Computed values

TiZrN2 (space group P-6m2, #187), on the lattice of ZrMoN2 / MACE-MPA-0 (machine-learned potential) (remark: doubtful: it relaxed to a cell whose proportions differ from the given one's by over 8%) / lowest optical-branch frequency at the BZ center (negative for an imaginary mode) 174.6 cm-1
silver chloroplatinate (space group Fm-3m, #225) / SCAN (remark: doubtful: it includes the strain energy of another functional's geometry) / ΔEf -0.50 eV atom⁻¹
marcasite-type ruthenium diarsenide, +2% biaxial strain in the (001) plane / DFT-PBEsol / longest center-to-vertex distance in the Ru coordination polyhedron 2.492 Å / perpendicular strain ε⊥ along the (001) normal -0.991 %
Ti2HfCN2 (space group P3m1, #156) / PET-MAD-S 1.6 (machine-learned potential) / ΔEf -1.70 eV atom⁻¹
AlScYN3 (space group P3m1, #156), -3% biaxial strain in the (0001) plane / DFT-PBEsol / a 3.084 Å / lattice parameter c 7.806 Å / ρ 5.238 g cm⁻³ / nearest-neighbor distance averaged over all atoms 2.172 Å / shortest N–neighbor distance in the first coordination shell 2.098 Å / longest center-to-vertex distance in the N coordination polyhedron 2.316 Å
CsCl-type AgMg / DFT-PBEsol / volume per atom 17.7 Å3/atom; vs observed: volume = 18.00 Å³/atom (diffraction)
TaHfC (space group R3m, #160) / DFT-r2SCAN / volume per atom 15.0 Å3/atom
TaWVRu (space group F-43m) / DFT-r2SCAN (remark: without LO-TO splitting) / highest phonon wavenumber at q = 0 (without LO–TO splitting) 283 cm-1
LiMgN (space group F-43m) / PET-OMAD-S (machine-learned potential) / bulk modulus B 103 GPa
anatase titania / DFT-PBEsol / lowest optical-branch frequency at the BZ center (negative for an imaginary mode) 139.5 cm-1 / ⟨ε∞⟩ 6.716 / κl,avg (300 K) 9.439 W/(m·K) / in-plane (⊥ c) lattice thermal conductivity at 300 K 11.31 W/(m·K) / c-axis component of the lattice thermal conductivity tensor at 300 K 5.702 W/(m·K) / isotopically pure lattice thermal conductivity κ_pure at 300 K, averaged over x, y and z 9.468 W/(m·K); vs observed: electronic permittivity = 6.25 (anatase, at 600 nm); TiO2 (I41/amd): thermal conductivity = 13.9 W/(m K) (film, 345 nm, in the basal plane, 295 K, beam-offset time-domain thermoreflectance), thermal conductivity = 4.3 W/(m K) (film, 345 nm, along c, 295 K, time-domain thermoreflectance); TiO2 (anatase, I41/amd): thermal conductivity = 5.7 W/(m K) (300 nm polycrystalline sputtered film, through-thickness, electrical conductivity below 3 S/m, pulsed light heating thermoreflectance)
NaNCO (space group R3m), +1.2% biaxial strain in the (0001) plane / DFT-r2SCAN / elastic strain energy 0.354 meV atom⁻¹ / mean in-plane normal stress in the tension-positive convention 0.530 GPa
TiCu (space group Pnma) / PET-OMAD-S (machine-learned potential) / ΔEf -0.07 eV atom⁻¹; vs observed: TiCu (P4/nmm): formation enthalpy = -22.25 kJ/mol (calorimetry)
rock-salt TiN (space group Fm-3m), +2.4% uniaxial strain along [001] / GFN1-xTB (tight binding) / elastic strain energy 4.660 meV atom⁻¹ / tension-positive uniaxial stress 5.851 GPa
PdBe5 (space group F-43m, #216) / DFT (LDA) / volume per atom 8.5 Å3/atom
wurtzite zinc(II) sulfide, at 2.5 GPa / DFT-r2SCAN / theoretical bandgap energy 2.94 eV; vs observed: ZnS (2H, P63mc) at ambient pressure: band gap = 3.91 eV (2 K, gap at Gamma)
PbFCl-type lanthanum fluoride sulfide / DFT-PBEsol / a 4.001 Å / lattice parameter c 6.898 Å / ρ 5.712 g cm⁻³ / nearest-neighbor distance averaged over all atoms 2.668 Å / shortest F–neighbor distance in the first coordination shell 2.555 Å / longest center-to-vertex distance in the F coordination polyhedron 3.135 Å; vs observed: a = 4.042, c = 6.96 Å (powder X-ray diffraction), density = 5.54 g/cm³ (tetragonal PbFCl type, X-ray density)